First-principles data

## F3 H1 Mn2 (#10)
r²SCAN+U results
bulk modulus B: 80 GPa

## chalcopyrite ZnGeSb2
HSE06 hybrid DFT results
theoretical direct band gap: 0.49 eV
density ρ: 5.53 g cm⁻³

## K4 S2 Se1 Zn1 (011) (#4)
r2SCAN meta-GGA results
γ_surf: 0.2 J/m²

## O7 P2 Ti1 (#14)
r²SCAN+rVV10 results
density ρ: 2.96 g cm⁻³
decomposition energy ΔE_d (compound minus competing phases): -74 meV per atom
cohesive energy E_c: 5.92 eV atom⁻¹
expt.: O7 P2 Ti1 (cubic, Pa-3): density = 3.106 g/cm³ (x-ray data)

## Ag6 Cu2 Si2 Zn3 (#51)
r2SCAN meta-GGA results
magnetization M: 0.0 μ_B/atom

## Ag1 Bi2 Cd2 Mg2 Na5 O12 (#3), temperature: 300
Boltzmann equation in PET-MAD, on a structure that the potential relaxed and DFT didn't results
off-diagonal share of the lattice thermal conductivity at 300 K in an MLIP-based BTE calculation: 17.08 %
four-phonon scattering rate normalized to the total rate for heat-carrying phonons at 300 K (BTE with MLP force constants): 6.5 %
phonon MFP at 50% of cumulative κ_L at 300 K from the Boltzmann transport equation with an MLIP: 25.4 nm
BTE-calculated a-axis lattice thermal conductivity κ_L at T = 300 K using a machine learning potential (MLP): 2.99 W/(m K)
lattice thermal conductivity along the b axis at 300 K from the Boltzmann transport equation with a machine-learning potential: 2.14 W/(m K)
c-axis lattice thermal conductivity at 300 K from the Boltzmann transport equation with a machine-learned potential: 2.24 W/(m K)

## Al2PON3 (P21/m)
r2SCAN meta-GGA results
formation energy from the elements: -1.6 eV atom⁻¹

## CsGaTe2 (C2/c)
vdW-DF-cx results
volume: 39 Å³/atom
expt.: volume = 38.40 Å³/atom (diffraction)

## H1 N1 Zr1 (#216)
r2SCAN meta-GGA results
lightest principal electron mass: 0.56 m₀
effective electron mass m_n* in the direction of largest mass: 0.56 m₀
energy separation to the next conduction band at the CBM: 1.53 eV
minimum energy separation to the next conduction band for states near the CBM: 1.27 eV
abs(E_c↑ − E_c↓): 0.00 eV
m_h* along the lightest direction: 0.93 m₀

## V2 W1 (331) (#227)
r2SCAN meta-GGA results
γ_surf: 3.5 J/m²

## Al1 Ni1 Si1 (#216), double counting: fixed, kelvin: 600, wavelength: 800
r²SCAN+DMFT at 600 K with a fixed double counting results
paramagnetic gap from the DMFT optics calculation: 0.0 eV
DMFT-calculated reflectivity R at λ = 800 nm: 89 %

## Al3 In4 P7 (#44)
r2SCAN meta-GGA results
bulk modulus B: 77 GPa

## Cd2 F7 Ga1 (#14)
r2SCAN meta-GGA results
theoretical electronic band gap: 4.2 eV

## Li2 Ni1 Si1 (#216)
DFT (PBEsol) results
density ρ: 3.73 g cm⁻³
decomposition energy ΔE_d (compound minus competing phases): 36 meV per atom
DOS at the Fermi level: 0.40 per eV per atom

## Al2 P4 Sr3 (#15)
r²SCAN+rVV10 results
volume: 25 Å³/atom

## ordered Ge0.25Si0.75C (#31)
HSEsol results
volume: 11 Å³/atom